Calculated properties

CaB2GeO6 (R-3)
functional: GGA-PBEsol
formation energy per atom: -2.50 eV per atom

C₁₀H₁₀Cl₄N₂Pt (C2/m), at 3 GPa
functional: DD-PBE0
computed energy gap: 2.90 eV

Mg₅Ag₆Cd (Immm)
functional: GGA-PBEsol
lowest zone-centre optic mode frequency (negative when imaginary): 29.01 1/cm

Sr₂WTiO₆ (C2/m)
functional: GGA-PBEsol
near-Fermi-level density of states (DOS, window half-width ≈ 0.2 eV): 0.276 states/eV per atom
VRH shear modulus G: 96.60 GPa
isotropic Young's modulus in the Voigt–Reuss–Hill (VRH) scheme: 247.9 GPa
Voigt-Reuss-Hill Poisson ratio ν_VRH: 0.283
polycrystalline P-wave velocity: 6.812 km/s
speed of sound (shear waves, polycrystal): 3.747 km/s

YPd₂Bi (Pm3̄m)
functional: TPSS
computed energy gap: 0.00 eV

Ru₂CoNi₂Al₃ (R3m), +3% uniaxial strain along [1-100]
functional: PET-OMat-S (machine-learned potential)
mean atomic volume: 12.7 Å³/atom

Mn3Al3SiGe2 (Amm2)
functional: r2SCAN meta-GGA
formation energy per atom: -0.13 eV per atom

CuTi₂Te₄ (C2/m)
functional: PET-OMat-S (machine-learned potential)
compression modulus: 48 GPa

Ga₂Al₂PSb₃ (C2)
functional: GGA-PBEsol
remark: doubtful
CBM effective mass: 0.10 m_0

SC16 GaAs, +2% uniaxial strain along [110]
functional: r2SCAN meta-GGA
mean atomic volume: 21.3 Å³/atom
lab value: unstrained GaAs (F-43m): volume = 22.59 Å³/atom (diffraction)

ordered Hf₀.₇₅Zr₀.₂₅S₂ (P2/m)
functional: vdW-DF-cx
remark: doubtful: it includes the strain energy of another functional's geometry
relative energy vs. R3̄m ordering: 0.103 meV atom⁻¹

A15 V₃Co, -2% uniaxial strain along [001]
functional: MEAM (force field)
mean atomic volume: 12.8 Å³/atom

MnFe2Pt2Pd5 (P4/mmm), on the lattice of MnFe2Pt2Ni5
functional: r2SCAN meta-GGA
near-Fermi-level density of states (DOS, window half-width ≈ 0.2 eV): 0.702 states/eV per atom
spin polarization near EF: -26.91 %
largest local spin magnetic moment μ_spin: 3.811 μB

ScV2Ga4 (I4/mmm)
functional: HSEsol
c33: 289.3 GPa
c44: 88.60 GPa
Voigt-Reuss-Hill Poisson ratio ν_VRH: 0.224
polycrystalline P-wave velocity: 6.330 km/s
speed of sound (shear waves, polycrystal): 3.776 km/s
Debye temperature (elastic): 506.0 K

SnPt₃Se₈ (P3̄m1)
functional: r2SCAN+D3(BJ)
near-Fermi-level density of states (DOS, window half-width ≈ 0.4 eV): 0.143 states/eV per atom

Ca₂Pb₄Se₃S₃ (P2/m)
functional: GGA-PBEsol
compression modulus: 56 GPa